Calculated properties

crystal, space group, system, method, remark, result, observed
MgNb, "Pm-3m, No. 221", -, PBEsol, -, density of states within about 0.2 eV of the Fermi energy 1.130 states/eV per atom; average electron speed at the Fermi level 3.454 10⁵ m/s, -
GeC, "P3m1, No. 156", (0001) in-plane biaxial strain of -4.5%, PBEsol+D3(BJ), -, average volume per atom 11.0 Å^3/atom, -
ordered In0.5Al0.5S0.75Se0.25, "Pm, No. 6", (010) in-plane biaxial strain of +0.75%, PBEsol, -, longest Se–X distance (X = first-shell neighbor) 2.678 Å; strain perpendicular to the (010) plane -0.294 %, -
AgLi2, "P6/mmm, No. 191", -, PET-OMat-S (machine-learned potential), -, average volume per atom 16.3 Å^3/atom, -
AlB3N3As, "Imm2, No. 44", -, rev-vdW-DF2, -, theoretical density 3.084 g cm⁻³; average nearest-neighbour interatomic distance 1.566 Å; unit-cell edge length a 5.778 Å; length of lattice vector b 6.496 Å; lattice constant c 5.059 Å; avg. NN distance at the As site (3 neighbors) 1.961 Å, -
beta-Fe2PO5, -, at 5 GPa, r²SCAN, -, average volume per atom 10.8 Å^3/atom, "Fe2PO5 (I41/amd) at ambient pressure: volume 11.13 Å³/atom (17 K, diffraction)"
Sb4SSe2Te3, -, sheet, revPBE+D3(BJ), doubtful, E_vac − E_CBM 4.22 eV, -
ordered In0.5Ga0.5Te, "R3m, No. 160", -, PET-OMAD-S+D3(BJ) (machine-learned potential), without LO-TO splitting, highest optical phonon frequency at Γ 248 1/cm, -
Zr2AgLaO6, "P4/mmm, No. 123", at 8 GPa, PET-OMat-S (machine-learned potential), -, average volume per atom 13.5 Å^3/atom, -
ordered YIn0.5Ga0.5O3, "P-6m2, No. 187", -, WC, -, harmonic mean of the directional hole effective masses 1.148 m_e, -
ordered Ge0.25Si0.75O2, "P2/m, No. 10", same cell size and shape as ZrSi3O8, PBE, -, Debye temperature from elastic constants 876.5 K, -
GaAl5As6, P3m1, -, PBEsol, -, "calculated direct gap E_g,dir 1.131 eV", -
CuO, "P42/mmc, No. 131", -, PBEsol, -, density of states within about 0.2 eV of the Fermi energy 0.557 states/eV per atom; average electron speed at the Fermi level 2.983 10⁵ m/s, -
ScLuSi2O7, "C2, No. 5", -, MACE-MPA-0 (machine-learned potential), without LO-TO splitting, highest optical phonon frequency at Γ 1064 1/cm, -
SnZrMg2O6, "Fm-3m, No. 225", -, rigid-ion Morse (force field), -, lowest Γ-point phonon frequency excluding acoustic modes (imaginary reported as negative) -245.1 1/cm, -
Ni2PCl, P3m1, -, PET-OMat-S (machine-learned potential), -, Voigt–Reuss–Hill shear modulus 16.81 GPa; E_VRH 46.51 GPa; single-crystal elastic constant C11 69.68 GPa; single-crystal elastic constant C12 46.08 GPa; single-crystal elastic constant C13 63.57 GPa; single-crystal elastic constant C33 195.4 GPa, -